Q: What does HSE06 give for CsPdBr3 (C2/m)?
A: The computed energy gap is 2.5 eV.

Task: estimate the HSE06 result for SiP2OF2 (P-1).
Answer: computed energy gap 1.4 eV

Q: What does PBEsol give for LaCuCd (P-62m, hexagonal)?
A: The computed energy gap is 0.0 eV.

Q: What does HSE06 give for K2HfS2F2 (C2/m, monoclinic)?
A: The computed energy gap is 2.9 eV.

Q: What does HSE06 give for LuPO4 (I41/a, tetragonal)?
A: The computed energy gap is 7.9 eV.
When LuPO4 (I41/amd) is measured, the optical gap is 8.6 eV (host exciton creation energy).

Q: What does HSE06 give for Ge2SiC3 (Cmc21, orthorhombic)?
A: The computed energy gap is 3.3 eV.

Q: What does r2SCAN give for SrAu3Ge (P4mm, tetragonal)?
A: The computed energy gap is 0.0 eV.

Q: What does r2SCAN give for KPt3(CN)7 (C2, monoclinic)?
A: The computed energy gap is 3.4 eV.

Task: estimate the HSE06 result for CsPCl6 (C2/c, monoclinic).
Answer: computed energy gap 3.3 eV

Task: estimate the HSE06 result for SrCd4O5 (I4/m, tetragonal).
Answer: computed energy gap 1.6 eV

Task: estimate the r2SCAN+rVV10 result for Ni3In2Ga (P6/mmm, hexagonal).
Answer: computed energy gap 0.0 eV

Q: What does DD-r2SCANH with spin-orbit coupling give for Li2PbSiO4 (Pmn21, orthorhombic)?
A: The computed energy gap is 5.2 eV.

Q: What does HSE06 give for CuCNO (Cmcm)?
A: The computed energy gap is 3.0 eV.

Q: What does HSE06 give for HgMoO4 (I41/a, tetragonal)?
A: The computed energy gap is 3.0 eV.

Task: estimate the HSE06 result for Cs4Pd3Se2Br6 (C2/m, monoclinic).
Answer: computed energy gap 2.5 eV

Task: estimate the HSE06 result for Cu2ZrSI4 (I4/m, tetragonal).
Answer: computed energy gap 1.4 eV